With DFT-PBEsol, we obtain for HgSO$_{4}$ (F$\bar{4}$3m, cubic) (P = 6 GPa) an electron effective mass of 0.47 m_e.
Calculations on CuAu-ordered GaAlN$_{2}$ (P$\bar{4}$m2, tetragonal) with DFT-PBEsol yield a calculated lowest direct bandgap of 2.582 eV.
Calculations on Sb$_{2}$Sc$_{5}$N$_{7}$ (I$\bar{4}$m2, tetragonal) with MACE-MPA-0 (machine-learned potential) (remark: doubtful: it relaxed to a cell whose proportions differ from the given one's by over 8%) yield a volume per atom of 15.8 A^3/atom.
With DFT-PBEsol, we obtain for Na2MnCoAs2 (P-4m2) (+0.8% biaxial strain in the (110) plane) (remark: doubtful) an ε$_{zz}$ (z normal to the (110) plane) of -0.310 %.
With DFT-PBEsol, we obtain for PbRh (P6$_{3}$/mmc, hexagonal) a lowest optical-branch frequency at the BZ center (negative for an imaginary mode) of 103.5 cm^-1.
Experiment gives unstrained Ta2C (P-3m1) a volume of 13.77 Å³/atom (293 K, diffraction). With DFT (LDA), we obtain for alpha-Ta2C (P-3m1) (-1.2% biaxial strain in the (0001) plane) a volume per atom of 13.1 A^3/atom.
Calculations on CuAu-ordered Ga2PAs (P-4m2) (+1% biaxial strain in the (001) plane) with DFT-PBE (remark: without LO-TO splitting) yield a highest optical phonon frequency at Γ of 326 cm^-1.
Calculations on LiGeNO (Pca21) with DFT-PBEsol yield a calculated E$_{g}$ of 3.43 eV.
With DFT-PBE, we obtain for ilmenite-type SnMnO$_{3}$ (-0.75% biaxial strain parallel to (0001)) (remark: doubtful: the gap is so narrow that the bands may be crossed or inverted) a calculated E$_{g}$ of 0.11 eV.
When Na2SeO4 (Fddd) is measured, a = 6.099, b = 10.163, c = 12.59 Å (diffraction, on the paper's own axes). When unstrained Na2SeO4 (orthorhombic, Fddd) is measured, the density is 3.213 g/cm³. With DFT-PBE, we obtain for Na$_{2}$SeO$_{4}$ (Fddd, orthorhombic) (+0.8% axial strain in the [001] direction) a length of lattice vector a of 6.176 Å, a unit-cell parameter b of 10.34 Å, a c-axis length of 12.87 Å, a mass density of 3.053 g/cm3, a mean distance to the closest neighbouring atom of 1.879 Å and a d$_{min}$(O–first shell) of 1.676 Å.
Calculations on V$_{2}$TiSi$_{2}$C$_{5}$ (R3m, rhombohedral) with MACE-MPA-0 (machine-learned potential) yield a stiffness matrix element C44 of 72.73 GPa, a Poisson's ratio (Voigt–Reuss–Hill average) of 0.328, a polycrystalline longitudinal elastic wave velocity v$_{l}$ of 8.817 km s⁻¹, a polycrystalline shear wave velocity of 4.458 km s⁻¹ and a Debye temperature derived from elastic moduli of 659.0 K.
Calculations on theta-Al$_{2}$O$_{3}$ (+4.5% axial strain in the [010] direction) with rigid-ion Morse (force field) yield an energy relative to the unstrained structure of 15.51 meV/atom and a σ (uniaxial, tension positive) of 11.90 GPa.
With SevenNet-0 (machine-learned potential), we obtain for Ge3C5 (P-43m) a bulk modulus B$_{0}$ of 262 GPa.
With PBE+U, we obtain for Cr$_{4}$Cu$_{3}$PbO$_{12}$ (R$\bar{3}$, rhombohedral) a volume per atom of 10.3 A^3/atom.
Calculations on PbMgSSe (R3m, rhombohedral) with SevenNet-0 (machine-learned potential) yield a volume per atom of 23.8 A^3/atom.
Calculations on rock-salt RbBr (Fm-3m) (+3% biaxial strain in the (110) plane) with DFT-PBE yield a harmonic average of the effective mass of holes over crystal directions of 1.632 m_e, an energy relative to the unstrained structure of 4.685 meV/atom and an avg. in-plane stress (+ = tension) of 0.579 GPa.
With DFT-PBEsol, we obtain for GeSi2O6 (C222) (+3% biaxial strain in the (010) plane) an energy relative to the unstrained structure of 13.96 meV/atom and an avg. in-plane stress (+ = tension) of 5.299 GPa.
Calculations on CuPt-ordered AlGaAs$_{2}$ (P = 1.5 GPa) with DFT-PBE yield a volume change of -2.195 %.
Calculations on MoWCa$_{2}$O$_{8}$ (C2, monoclinic) (-3.6% strain along [010], no Poisson relaxation) with optB88-vdW yield a calculated E$_{g}$ of 3.15 eV.
Calculations on a 2D form of ScTeCl (+3.6% in-plane uniaxial strain perpendicular to the shortest lattice vector, other dimensions fixed) with DFT-PBE yield an electron affinity of 4.79 eV.
Calculations on CuSrBaO$_{3}$ (Imm2, orthorhombic) (-1% biaxial strain parallel to (001)) with DFT-PBE yield a longest O bond length in the first coordination shell of 2.030 Å and an ε$_{zz}$ (z normal to the (001) plane) of 0.746 %.
Calculations on TlErTe$_{2}$ (R$\bar{3}$m, rhombohedral) with DFT-PBEsol yield a max. atomic spin moment m$_{s}$ of 2.587 Bohr magnetons.
With DFT-PBEsol, we obtain for Co$_{2}$ScKO$_{6}$ (P4/mmm, tetragonal) an E$_{f}$ of -1.54 eV per atom.
Calculations on TlGaF4 (I-4m2) with DFT (r2SCAN) yield a Debye temperature derived from elastic moduli of 172.8 K.
With DFT (r2SCAN), we obtain for a 2D form of NbWSe$_{4}$ a D(E) averaged from about 0.2 eV below to about 0.2 eV above E$_{F}$ of 0.600 states/eV per atom.
Calculations on TaLuLa$_{2}$O$_{7}$ (Cmmm, orthorhombic) with hybrid DFT (HSE06) yield a calculated E$_{g}$ of 4.44 eV.
With rev-vdW-DF2, we obtain for ScInPI (P4mm, tetragonal) (P = 3 GPa) a volume per atom of 23.5 A^3/atom.
With DFT-PBE, we obtain for NiCoSi$_{4}$ (P4/mmm, tetragonal) (-3% biaxial strain parallel to (001)) a D(E) averaged from about 0.2 eV below to about 0.2 eV above E$_{F}$ of 0.181 states/eV per atom.
With MACE-MPA-0 (machine-learned potential), we obtain for NbRuSr$_{2}$O$_{6}$ (I4/m, tetragonal) a volume per atom of 13.1 A^3/atom.
Calculations on AgCuMn2As2 (P-4m2) with SevenNet-l3i5 (machine-learned potential) (remark: without LO-TO splitting) yield a highest optical phonon frequency at Γ of 204 cm^-1.
Measurements on SnF2 (P212121) find a volume of 18.11 Å³/atom (diffraction). With PET-OMat-S (machine-learned potential), we obtain for SnF$_{2}$ (P4$_{1}$2$_{1}$2, tetragonal) (starting from the P41212 structure) a volume per atom of 19.4 A^3/atom.
Calculations on PtNb$_{3}$Si$_{4}$ (Pm, monoclinic) with MACE-MPA-0 (machine-learned potential) yield a bulk modulus B$_{0}$ of 171 GPa.